Calculations on tetragonal Pd3Ge (I4/mmm, #139) with r2SCAN meta-GGA yield an average volume per atom of 14.7 Å3/atom.
Calculations on MgPd2 (Pnma) with r2SCAN meta-GGA yield a theoretical band-gap energy of 0.00 eV.
With r2SCAN+rVV10, we obtain for the (103) facet of tetragonal MoCr2Mn2 (I4/mmm, #139) a WF of 4.21 eV.
Calculations on orthorhombic Ge2ON2 (Pnnm, #58) with r2SCAN meta-GGA yield a ρ of 4.47 g cm⁻³, an E_hull (compound itself excluded from the hull) of 63 meV per atom and an energy of cohesion of 4.63 eV per atom.
Calculations on monoclinic HgTa4O11 (C2/c, #15) with r2SCANh yield a total magnetic moment per atom of 0.00 μ_B/atom.
With r2SCAN meta-GGA, we obtain for B2 PdCu a ρ of 10.67 g cm⁻³, an energy of cohesion of 4.12 eV per atom and a DOS at EF of 0.554 per eV per atom.
With r2SCAN meta-GGA, we obtain for BaZrWN4 (P1) an average volume per atom of 19.0 Å3/atom.
With r2SCAN meta-GGA, we obtain for triclinic MgWO3 (P-1, #2) a formation energy from the elements of -2.40 eV per atom.
With r2SCAN+rVV10, we obtain for monoclinic LaNbSe4 (P2_1/c, #14) an average volume per atom of 25.4 Å3/atom.
With r2SCAN+rVV10, we obtain for orthorhombic hafnyl nitrate (Immm, #71) a theoretical direct band gap of 2.75 eV.
With r2SCAN meta-GGA, we obtain for K2RuNb3O11 (P1) a maximum local magnetic moment of 1.39 μ_B, a magnetization of 0.00 T and a FM stabilisation energy against the most favourable competing order of -5 meV per magnetic atom.
Calculations on tetragonal Cs2TlMnCl6 (P4/mmm, #123) with r2SCAN+rVV10 yield a theoretical band-gap energy of 0.00 eV.
Calculations on monoclinic Fe14O19(OH)4 (C2, #5) with r2SCAN+U+rVV10 yield a maximum local magnetic moment of 3.91 μ_B, a magnetization of 0.00 T and a FM stabilisation energy against the most favourable competing order of -253 meV per magnetic atom.
Calculations on Sc2SiTe5 (P4/mmm) with r2SCAN+rVV10 yield a ρ of 5.71 g cm⁻³, an E_hull (compound itself excluded from the hull) of 325 meV per atom, an energy of cohesion of 3.85 eV per atom and a DOS at EF of 0.36 per eV per atom.
With optB86b-vdW, we obtain for orthorhombic carbon dioxide (Ima2, #46) an average volume per atom of 12.7 Å3/atom. In the lab, CO2 (Pa-3) shows a volume of 14.82 Å³/atom (150 K, diffraction).
Calculations on orthorhombic KFe4N4 (Cmmm, #65) with r2SCAN meta-GGA yield a formation energy from the elements of -0.04 eV per atom.
Calculations on cubic Mg3CrSe4 (Pm-3m, #221) with r2SCAN meta-GGA yield a bulk modulus of 70 GPa.
Calculations on cubic KCuNiF6 (F-43m, #216) with the RPA on the spins' coupling (on r2SCAN+U's orbitals) yield an E_AFM − EFM (RPA) of -254 meV per magnetic atom and a single-anion-mediated magnetic coupling from the RPA of -42.3 meV.
With r2SCAN meta-GGA, we obtain for tetragonal Rh4CdZn4 (I4mm, #107) a formation energy from the elements of -0.36 eV per atom.
Calculations on CaMgFeTe3 (Cc) with r2SCAN meta-GGA yield a theoretical band-gap energy of 0.75 eV.
Calculations on monoclinic AgAsSe3 (C2/m, #12) with r2SCAN+rVV10 yield a formation energy from the elements of -0.02 eV per atom.
Calculations on hexagonal Re2C (P6_3/mmc, #194) with r2SCAN meta-GGA yield a ρ of 18.48 g cm⁻³, an energy of cohesion of 7.65 eV per atom and a DOS at EF of 0.239 per eV per atom.
With r2SCAN meta-GGA, we obtain for Si5P6H14 (I213) a ρ of 0.31 g cm⁻³, an E_hull (compound itself excluded from the hull) of 43 meV per atom and an energy of cohesion of 3.10 eV per atom.
Calculations on monoclinic beryllium silicon nitride (Cm, #8) with r2SCAN meta-GGA yield a theoretical band-gap energy of 5.43 eV.